ordered Ba0.5Ca0.5Si2 (C2221, No. 20) | MACE-MPA-0 (machine-learned potential) | bulk modulus: 61 GPa
Li2RhIn (F-43m, No. 216), on the lattice of Li2AgIn | r²SCAN | mean distance to the nearest neighbour: 2.834 Å | mean distance from the Rh site to its 8 nearest neighbours: 2.834 Å
In3Al2AsN2P2 (Cm, No. 8) | r²SCAN | energy of formation: -0.41 eV/atom
Rb3KCu4O4 (Imm2) | r²SCAN | volume: 23.0 Å³/atom
InSe (indium monoselenide) (Pnnm, No. 58) | HSEsol | calculated band gap: 0.80 eV; vs experimental value: InSe (phase not stated): band gap 1.26 eV (bulk)
SnGe3S4 (P3m1) | rVV10 | volume: 25.2 Å³/atom
AlN (aluminum nitride) (F-43m, No. 216), +1.12% shear strain between [110] and [001] | vdW-DF-cx | calculated smallest direct gap: 4.170 eV; vs experimental value: AlN (F-43m): smallest direct gap 5.93 eV (film, spectroscopic ellipsometry)
MnCd3Se4 (P-42m, No. 111) | r²SCAN (remark: doubtful: two programs disagree under PBEsol) | volume: 27.9 Å³/atom
Na2YBiTe4 (P2/m, No. 10), -2% biaxial strain in the (100) plane | r²SCAN | lattice constant a: 7.831 Å | lattice constant b: 4.366 Å | lattice constant c: 7.791 Å | density: 5.601 g/cm³ | mean distance to the nearest neighbour: 3.128 Å | shortest distance from Na to its first shell of neighbours: 3.191 Å
Sc3In2GaN6 (Amm2, No. 38) | r²SCAN | calculated smallest direct gap: 1.380 eV
GaAlNAs (P2221), -1% biaxial strain in the (010) plane | r²SCAN (remark: doubtful) | phonon-limited resistivity at 300 K: 72.0 μΩ cm
SrPdSb (P-6m2, No. 187), +2% uniaxial strain along [1-100] | r²SCAN | volume: 27.3 Å³/atom
CsLiMgTe2 (I-4m2, No. 119) | rSCAN | volume: 34.2 Å³/atom
MgBeCd4Se2Te4 (C2, No. 5) | PBEsol (remark: doubtful) | mean electronic relative permittivity: 7.899 | long-wavelength refractive index (mean over directions): 2.810
IrRhCuSi (F-43m, No. 216) | PBEsol | lowest optical phonon at the zone centre (negative if imaginary): 169.8 cm⁻¹ | electron-phonon coupling constant λ: 0.165 | electrons' mean free path at 300 K: 21.35 nm
HfNbSi2O7 (C2, No. 5) | r²SCAN | energy of formation: -2.84 eV/atom